Calculated properties

According to r²SCAN+rVV10, ZrTiSe3Te in Cm (-1% biaxial strain in the (100) plane) has a longest Se–X distance (X = first-shell neighbor) of 2.673 Å and a lattice strain Δd/d0 of the (100) planes of 0.606 %.

As measured, InAgTe2 (I-42d) has a formation enthalpy of -123 kJ/mol. According to rVV10, orthorhombic InAgTe2 in No. 33 (remark: doubtful: it includes the strain energy of another functional's geometry) has a ΔEf of -0.2 eV/atom.

At the LDA level, rhombohedral Sc2AsTe in No. 166 (+1% uniaxial strain along [11-20]) shows a volume per atom of 21 Å^3/atom.

According to r2SCAN, monoclinic Nb2NiSe6 in No. 12 (remark: doubtful: it includes the strain energy of another functional's geometry) has a ΔEf of -0.8 eV/atom.

At the HSE06 level, Cs2PbHgCl6 in Fm-3m (-3.6% uniaxial strain along [111]) shows a lattice parameter a of 11.00 Å, a density of 4.433 g/cm³, an average nearest-neighbor distance ⟨dNN⟩ of 2.907 Å, a shortest Cl–neighbor distance in the first coordination shell of 2.667 Å, a longest Cl–X distance (X = first-shell neighbor) of 2.832 Å and an average transverse strain of 1.356 %.

At the PET-OMat-S (machine-learned potential) level, trigonal ZnSr3Sb2O9 in No. 164 shows a C44 of 40.77 GPa, a ν_VRH of 0.319, a longitudinal wave speed cL in a polycrystal of 5.837 km s⁻¹, a transverse sound velocity vt of the polycrystalline aggregate of 3.011 km s⁻¹ and an elastic-constant Debye temperature TD of 423.2 K.

According to SevenNet-0 (machine-learned potential), cubic Co3As in No. 223 has a minimum optical phonon frequency ω_min at the Γ point (imaginary modes negative) of -94.62 cm-1.

At the r2SCAN level, Ni4Rh5Cu in P4/mmm shows a volume per atom of 12 Å^3/atom.

At the LDA level, LaTa2Sn2 in I4/mmm shows a N(E) within ~0.2 eV of EF of 0.385 states/eV per atom.

At the PET-OMat-S (machine-learned potential) level, trigonal Mn2HfBa3O9 in No. 164 (+4.5% shear strain between [0001] and [11-20]) shows a strain-induced change in total energy of 7.156 meV atom⁻¹ and a shear stress component of 3.579 GPa.

At the r²SCAN+rVV10 level, rhombohedral ordered Ge0.875Si0.125C in No. 160 shows a ΔEf of 0.8 eV/atom.

Measurements on Mg5Eu (P63/mmc) find a volume of 28.07 Å³/atom (diffraction). According to HSE06, hexagonal Mg5Eu in No. 191 has a volume per atom of 28 Å^3/atom.

At the PBEsol level, trigonal Al2Ga2As3Sb in No. 156 shows a C44 of 29.50 GPa, a ν_VRH of 0.266, an empirical Vickers hardness estimate of 5.439 GPa, a longitudinal wave speed cL in a polycrystal of 4.934 km s⁻¹, a transverse sound velocity vt of the polycrystalline aggregate of 2.786 km s⁻¹ and an elastic-constant Debye temperature TD of 319.2 K.

According to B1WC, monoclinic AgAuS4 in No. 13 has a theoretical band gap of 1.3 eV.

At the PBEsol level, hexagonal Cu3Ta in No. 194 (remark: without LO-TO splitting) shows a highest Γ-point phonon frequency of 241 cm-1.

At the HSE06 level, triclinic Ga2CdS2Se2 in No. 1 shows a K0 of 39 GPa.